First-principles data

Q: What does SevenNet-0 (machine-learned potential) give for Hg4Cd4S7Se [Pm] ((001) in-plane biaxial strain of +1%, no out-of-plane cell relaxation)?
A: The strain energy is 1.776 meV atom⁻¹ and the average in-plane stress (tensile positive) is 1.032 GPa.

Q: What does PET-OMat-S (machine-learned potential) give for Li2Be2CTe [P4mm] (at 10 GPa)?
A: The volume per atom is 11.4 A^3/atom.

Task: estimate the r²SCAN result for In2GaAlN4 [Fmm2].
Answer: mass density 6.059 g/cm3 and average nearest-neighbor distance 1.979 Å

Task: estimate the MACE-MPA-0 (machine-learned potential) result for Ti2HfCa3O9 [P-3m1].
Answer: formation enthalpy -3.29 eV/atom

Task: estimate the SevenNet-0 (machine-learned potential) result for Ni8Ge5Si3 [Pm] (shear strain of +4.5% between the [100] and [010] directions).
Answer: strain energy 5.258 meV atom⁻¹ and shear stress τ 2.918 GPa

Q: What does r²SCAN give for MnCo7 [P4/mmm]?
A: The net magnetization is 1.92 μB/atom.

Experiment gives MnPSe3 (R-3) an ordered moment of 4.67 μB (for Mn, give or take 0.15, at 15 K, by neutron total scattering, on a powder).
Q: What does rSCAN give for MnPSe3 (manganese phosphorus triselenide) [R-3] (under 8 GPa pressure)?
A: The highest spin magnetic moment among all atomic sites is 4.078 Bohr magnetons.

Task: estimate the DFT-LDA result for CsCl-type MnNi.
Answer: net magnetization 2.10 μB/atom

Task: estimate the PET-OMat-S (machine-learned potential) result for HfZr3O8 [Immm].
Answer: volume per atom 13.0 A^3/atom

Task: estimate the r²SCAN+rVV10 result for ilmenite-type NiMnO3.
Answer: bulk elastic modulus 221 GPa

Task: estimate the r²SCAN result for Ir2Pt2GeSi3 [Pm].
Answer: formation enthalpy -0.70 eV/atom

Q: What does DFT-LDA give for NbLi2PO6 [R3]?
A: The effective mass of electrons is 1.86 m_0.

Task: estimate the GGA-PBE result for NiCsP3O9 [R3] (remark: doubtful).
Answer: effective mass of electrons 4.10 m_0

Task: estimate the optB88-vdW result for AlHfC2 [R-3m] ((0001) in-plane biaxial strain of +2%, no out-of-plane cell relaxation).
Answer: near-Fermi-level density of states (DOS, window half-width ≈ 0.2 eV) 0.533 states/eV per atom and mean magnitude of the group velocity on the Fermi surface 4.495 10⁵ m/s

Q: What does GGA-PBEsol give for HgZnS2 [P3m1]?
A: The formation enthalpy is -0.46 eV/atom.

Q: What does r²SCAN give for TaNbVN3 [P-6m2] (P-6m2 order with 14% unlike pairs)?
A: The near-Fermi-level density of states (DOS, window half-width ≈ 0.4 eV) is 0.118 states/eV per atom.